DFT results

BeHgZnSe3 [Imm2, no. 44] was studied in DFT-r2SCAN, where its volume equals 23 Å³/atom.
Within DFT-HSE06, Ba2SrSnO [P4/mmm, no. 123] (remark: doubtful: it includes the strain energy of another functional's geometry) is found to have an energy of mixing from Ba3SnO and Sr3SnO in the Pm-3m structure of 17.48 meV/atom.
Within DFT-PBEsol, Hg5Se3Te2 [Imm2, no. 44] is found to have a shear modulus (Hill average) of 13.98 GPa, a Young's modulus (Hill average) of 38.14 GPa, a Poisson's ratio (Hill average) of 0.364, a longitudinal speed of sound in a polycrystal of 2.855 km/s, a transverse speed of sound in a polycrystal of 1.321 km/s and an elastic Debye temperature of 141.1 K.
Pd3WS3Se2 [Cm] was studied in DFT-HSE06 (remark: doubtful: the average over energy may be far from the value at the Fermi level itself, and can even change the other way), where its density of states within about 0.2 eV of the Fermi level equals 0.261 states/eV per atom.
Al7P5Sb2 [R3m, no. 160] was studied in HISS, where its calculated band gap equals 1.0 eV.
Within DFT (LDA), Ge5C [P-6m2] (on the lattice of Si5C) is found to have a density of states within about 0.4 eV of the Fermi level of 0.150 states/eV per atom.
CuAu-ordered GaAlN2 (at 16 gigapascals) was studied in PET-OMAD-S (machine-learned potential), where its mean lattice thermal conductivity at 300 K equals 191.4 W/(m K), its lattice thermal conductivity across the c axis at 300 K equals 210.9 W/(m K), its lattice thermal conductivity along the c axis at 300 K equals 152.6 W/(m K) and its mean lattice thermal conductivity at 300 K with a single isotope of each element equals 215.2 W/(m K).
Within SG4, HfS2 [R-3m, no. 166] (+1% uniaxial deformation along [0001]) is found to have a calculated band gap of 1.0 eV. Measurements on unstrained HfS2 (P-3m1) find a band gap of 2.02 eV (300 K, transmittance and thermoreflectance).
Pb2CdSeSTe [Cm] was studied in DFT-r2SCAN, where its mean distance from Se to its 6 nearest neighbours equals 3.023 Å and its mean distance from S to its 6 nearest neighbours equals 2.971 Å.
Within DFT-PBEsol, ZnMoO4 [P2/c, no. 13] is found to have a calculated band gap of 2.2 eV. Measurements on it find a band gap of 3.22 eV (wolframite).
Sr2TaNbF14 [Pm, no. 6] (under biaxial strain of +0.75% in the (001) plane) was studied in r2SCANh, where its calculated band gap equals 6.5 eV.
Within SCAN+rVV10, HgBe3S2Se2 [Pmm2] (-1.6% biaxial strain in the (001) plane) is found to have a volume of 18 Å³/atom.
SrSn2S3 [P-3m1, no. 164] was studied in PET-MAD-S 1.6 (machine-learned potential), where its energy of formation equals -1.1 eV/atom.
SrPdCuZn [R3m, no. 160] was studied in PET-OMAD-S (machine-learned potential) (remark: without LO-TO splitting), where its top optical phonon equals 219 cm-1.
Within DFT-PBEsol, Mg2Pd [I4/mcm, no. 140] is found to have an energy of formation of -0.5 eV/atom.
Nb6Al2InC3 [Cm, no. 8] was studied in DFT-PBEsol, where its bulk modulus equals 180 GPa.
Within DFT-PBEsol, Sr2Ge3Al [P-6m2, no. 187] is found to have a Drude plasma energy (mean over directions) of 4.275 eV, a Drude plasma energy (in the basal plane) of 4.829 eV, a Drude plasma energy (along c) of 2.860 eV, a resistivity times mean free path, ρλ (mean over directions) of 18.66 10⁻¹⁶ Ω m², a resistivity times mean free path, ρλ (in the basal plane) of 15.13 10⁻¹⁶ Ω m² and a resistivity times mean free path, ρλ (along c) of 35.01 10⁻¹⁶ Ω m².
Within DFT-HSE06, In3BN2P2 [P3m1, no. 156] is found to have a volume of 17 Å³/atom.
Na2HgSiSSe3 [Cm, no. 8] was studied in DFT-PBEsol, where its volume equals 25 Å³/atom.
NiCu3In2 [P-3m1, no. 164] was studied in AM05, where its volume equals 14 Å³/atom.
Nb4Mo [I4/m] (-1% biaxial strain in the (001) plane) was studied in DFT-r2SCAN, where its density of states within about 0.2 eV of the Fermi level equals 1.127 states/eV per atom, its energy relative to the unstrained cell equals 2.519 meV/atom and its mean in-plane stress, positive in tension equals -2.389 GPa.
LaPtP [P-6m2, no. 187] was studied in DFT-HSE06, where its elastic Debye temperature equals 292.1 K.
Within PBEsol on HSE06 bands+SOC, NaLiMgTe2 [P3m1, no. 156] is found to have an electron mobility at 300 K (mean over directions) of 186.5 cm²/(V s), an electron mobility at 300 K (in the basal plane) of 200.9 cm²/(V s), an electron mobility at 300 K (along c) of 157.8 cm²/(V s), a hole mobility at 300 K (mean over directions) of 16.03 cm²/(V s), a hole mobility at 300 K (in the basal plane) of 21.87 cm²/(V s) and a hole mobility at 300 K (along c) of 4.368 cm²/(V s).
PbBi2SnO6 [R3] was studied in DFT (LDA), where its calculated smallest direct gap equals 2.198 eV.
CuSc2O [R3m] (+1.5% biaxial strain in the (0001) plane) was studied in DFT-HSE06, where its volume equals 15 Å³/atom.
Within DFT-r2SCAN, zircon-type ScVO4 [I41/amd] (at 6 GPa) (remark: without LO-TO splitting) is found to have a top optical phonon of 971 cm-1. In experiments on ScVO4 (I41/amd) at ambient pressure, the highest zone-centre phonon is 914.2 cm⁻¹ (powder, Raman).
Within DFT (LDA), XeF2 [I4/mmm, no. 139] (at 6 gigapascals) (remark: without LO-TO splitting) is found to have a top optical phonon of 511 cm-1.
ScPdCuNi3 [R3m, no. 160] was studied in PET-OMat-S (machine-learned potential), where its shear modulus (Hill average) equals 70.95 GPa, its Young's modulus (Hill average) equals 184.5 GPa, its highest zone-centre vibration of the computed cell equals 359.5 cm⁻¹, its energy of mixing from ScPdNi4 and ScPdCu4 in the F-43m structure equals 1.255 meV/atom, its Poisson's ratio (Hill average) equals 0.300 and its longitudinal speed of sound in a polycrystal equals 5.489 km/s.
Within HISS, TiRhAl2 [I4/mmm, no. 139] (at 4.5 gigapascals) is found to have a net moment of 0.3 μB/atom.
Within PET-OMat-S (machine-learned potential), In4AlGaN6 [Pm] (+1% uniaxial strain along [100]) is found to have an energy relative to the unstrained cell of 0.827 meV/atom and a uniaxial stress, positive in tension of 1.858 GPa.
Ta3Zr3CN2 [P3m1, no. 156] was studied in DFT-PBEsol, where its volume equals 15 Å³/atom.
BaSr3Te4 [P4/mmm, no. 123] was studied in TASK, where its mean electron mass equals 0.39 m_e.